r²SCAN predicts that a thin film exposing the (100) face of Ta3WMo2 (about 9 Å thick, orientation given in the ordered crystal's axes, with ruthenium in place of the outermost molybdenum) (remark: doubtful) has an average DOS within approximately ±0.2 eV of the Fermi level of 0.757 states/eV per atom.
r²SCAN predicts that a (110)-oriented surface of Cs2TaBr6 (Fm-3m) (d_slab = 7.5 Å) has an E_vac − E_F of 3.74 eV.
r²SCAN gives a Na(Ga) center in wolframite-type gallium tantalate (substituted fraction x = 1/4) an a of 4.609 angstrom, a lattice parameter b of 5.708 angstrom, a c of 5.058 angstrom, an average bond length at the dopant site (6 nearest neighbors) of 2.245 angstrom and a relative variation of the volume per atom of 4.613 %.
N12 gives a (11-20)-oriented surface of Na2TiTeO6 (R-3) (d_slab = 8.1 Å) a theoretical E_g of 1.90 eV.
PBEsol+SOC predicts that Be8PO7 (Cc) (pair in the middle configuration) has a total spin magnetic moment of the cell of 1.999 μB, a maximum local spin moment of 0.326 μB and a maximum magnitude of the site-projected orbital moment of 0.001 μB.
HSE06+D3 predicts that Te4Bi3AsCl4 (Cm) has an excess enthalpy over a mechanical mixture of P63mc TeAsCl and P63mc TeBiCl of 6.223 meV atom⁻¹.
r²SCAN predicts that LaRu2Sb2 (Fmmm) has an a of 6.295 angstrom, a lattice parameter b of 6.292 angstrom, a c of 11.12 angstrom, a density of 8.811 g/cm³, an average distance from each atom to its closest neighbor of 2.756 angstrom and an average distance from La to its 16 nearest neighbors of 3.521 angstrom.
GGA-PBEsol predicts that MnRhCoGa (F-43m) has a Debye temperature from elastic wave velocities of 446.6 K.
WC gives a Li(i)⁰ center in La3CdAlS7 (P63) (24-atom cell, chemical potentials of the pure elements) (remark: doubtful: it includes the strain energy of another functional's geometry) an E_form of 0.01 eV.
HSE12s gives CaMg2ZnN (P4/mmm) (remark: doubtful: the cell and its end members may not have kept one structure) an excess enthalpy over a mechanical mixture of Pm-3m Ca3ZnN and Pm-3m Mg3ZnN of 38.14 meV atom⁻¹.
BEEF-vdW gives a Cd(Al) center (next to 11 Mo and 1 Nb) in NbMo11Al4 (Amm2) (substituted fraction x = 1/8) an average DOS within approximately ±0.4 eV of the Fermi level of 0.457 states/eV per atom.
HSE gives the (001) surface of Ca2BiF (P21/c) (13.8 Å film) an ionization potential of 3.66 eV.
HSE gives a V(S)⁰ center in ordered Na0.5Li0.5HS (C2) (24 atoms per supercell) an average outward displacement of the defect's nearest neighbors of -1.506 angstrom and a largest atomic shift in the host crystal of 1.603 angstrom.
HSE gives a V(Ta)⁰ center in lithium orthotantalate (C2/m) (48 atoms per supercell) (remark: doubtful) a theoretical widest band gap in the vicinity of the Fermi level of 1.808 eV. In the lab, undoped Li3TaO4 (alloy, Fm-3m) shows a band gap of 4.65 eV.
GGA-PBEsol gives Cd3SnS2Se2 (Pmm2) an average DOS within approximately ±0.4 eV of the Fermi level of 0.137 states/eV per atom.
r2SCAN+rVV10 predicts that the (100) surface of HfZr2Ga2 (P4/mbm) (10.8 Å film) has an average DOS within approximately ±0.2 eV of the Fermi level of 1.158 states/eV per atom.